{"compound": "GeSb2SnTe5", "space_group": "Cm, #8", "system": "Te_i[0] center, 36-atom supercell", "method": "GGA-PBE", "calculated highest occupied to lowest unoccupied eigenvalue gap [eV]": 0.000}
{"compound": "HgPb3SeTe3", "space_group": "Amm2, #38", "system": "Pb_Se[0] center, 32-atom supercell", "method": "GGA-PBE", "calculated highest occupied to lowest unoccupied eigenvalue gap [eV]": 0.000}
{"compound": "HfSnSi2O8", "space_group": "I-4m2", "system": "neutral O vacancy (2-fold site), 36-atom cell", "method": "HSE06@PBE", "calculated highest occupied to lowest unoccupied eigenvalue gap [eV]": 2.196}
{"compound": "ordered InP0.2As0.8", "space_group": "R3m, #160", "system": "Ge_As center (site 1 of 4), 25% Ge substitution", "method": "r²SCAN", "calculated highest occupied to lowest unoccupied eigenvalue gap [eV]": 0.000}
{"compound": "AsMo4S2Te5", "space_group": "Cm, #8", "system": "intermediate pair", "method": "DFT-LDA", "calculated highest occupied to lowest unoccupied eigenvalue gap [eV]": 0.000}
{"compound": "InGaSe2", "space_group": "P3m1", "system": "Ge substituting for Ga (site 4 of 4), 25% Ge", "method": "HSE03", "remark": "doubtful: the step to a band edge, which was taken from another method's bands, may not hold here", "calculated highest occupied to lowest unoccupied eigenvalue gap [eV]": 0.000}
{"compound": "Ga4Al2N3P3", "space_group": "P3m1", "system": "Si substituting for Ga (site 1 of 4), 1 in 12", "method": "GGA-PBEsol", "calculated highest occupied to lowest unoccupied eigenvalue gap [eV]": 0.000}
{"compound": "InAs", "space_group": "P3m1", "system": "neutral In interstitial, 36-atom cell", "method": "r²SCAN", "calculated highest occupied to lowest unoccupied eigenvalue gap [eV]": 0.000}
{"compound": "ordered GaSe0.75S0.25", "space_group": "P3m1, #156", "system": "V_Se[0] center (site 3 of 3), 32-atom supercell", "method": "rev-vdW-DF2", "calculated highest occupied to lowest unoccupied eigenvalue gap [eV]": 0.290}
{"compound": "galena (PbS)", "space_group": "Fm-3m", "system": "neutral S vacancy, 32-atom cell", "method": "rSCAN", "calculated highest occupied to lowest unoccupied eigenvalue gap [eV]": 0.000}
{"compound": "CrCuS2", "space_group": "R3m, #160", "system": "Cl_S center (4-fold site), 1 of 14 replaced", "method": "GGA-PBEsol", "remark": "doubtful: the moment doesn't fit the electron count, so bands are partly filled on this k-mesh", "calculated highest occupied to lowest unoccupied eigenvalue gap [eV]": 0.000, "calculated largest energy gap near the Fermi level [eV]": 0.231, "observed": "CrCuS2 (R3m): band gap 0.83 eV (nanostructure, UV-vis-NIR absorption)"}
{"compound": "ordered NbAs0.25P0.75", "space_group": "Cc, #9", "system": "Ge_P center (site 2 of 3), 1 of 12 replaced", "method": "r²SCAN", "calculated highest occupied to lowest unoccupied eigenvalue gap [eV]": 0.000}